- Sc2AlGaO6 (space group R3): DFT-PBEsol crystallographic density Dx 4.531 g/cc, nearest-neighbor distance averaged over all atoms 1.957 Å, average distance between Al and its 6 nearest neighbours 1.943 Å, average distance between Ga and its 6 nearest neighbours 2.038 Å
- ordered In0.5Ga0.5Se (space group R3m, #160), two-dimensional structure, 2L: PBE+D3(BJ) nearest-neighbor distance averaged over all atoms 2.571 Å, vertical height h between the lowest and highest atoms 13.27 Å, mean interlayer spacing ⟨d⟩ 8.146 Å
- ordered Mg0.5Hg0.5I2 (space group P2_1/m, #11), two-dimensional structure, 1 monolayer: MS2 electron affinity 4.15 eV
- ilmenite-type zinc metagermanate, Ga-for-Zn substitution, 1 out of 8: revPBE+D3(BJ) (remark: doubtful: it includes the strain energy of another functional's geometry) ΔE_sub 0.62 eV
- (11-20)-oriented WC-type niobium nitride surface, film 7.3 angstroms in thickness: DFT-PBE computed electronic band gap 0.00 eV [experiment: bulk NbN (Fm-3m): band gap = 0 eV (a metal, no gap)]
- BiSbSTe2 (space group C2/m): DFT-PBE electron band mass 0.16 mₑ
- (110)-oriented IrRuSi2 surface (space group P4/mmm, #123), film 6.3 angstroms in thickness: DFT-r2SCAN nearest-neighbor distance averaged over all atoms 2.485 Å, vertical distance between the film's topmost and bottommost nuclei 4.290 Å, shortest nearest-neighbor distance 2.402 Å
- LiNbO3-type lithium tantalate: DFT-PBEsol volume 10.5 Å³/atom [experiment: volume = 10.56 Å³/atom (diffraction)]
- Na2Te (sodium telluride) (space group Fm-3m, #225), neutral Li interstitial, in the tellurium-rich limit, using a cell of 24 atoms: PBE+D3 (remark: doubtful: it includes the strain energy of another functional's geometry) formation energy 0.76 eV
- GaIn2As3 (space group P3m1, #156): DFT-PBE computed electronic band gap 0.00 eV
- wurtzite AlN (space group P63mc), (10-10) surface, 8.0 Å film: HSE06@PBE computed electronic band gap 3.86 eV [experiment: bulk AlN (2H, P63mc): band gap = 6.2 eV (direct)]
- GeSb (germanium antimonide) (space group Fm-3m, #225), (001) surface, film 8.6 angstroms in thickness: DFT-PBEsol density of states N(E) averaged over approximately EF ± 0.2 eV 0.500 states/eV per atom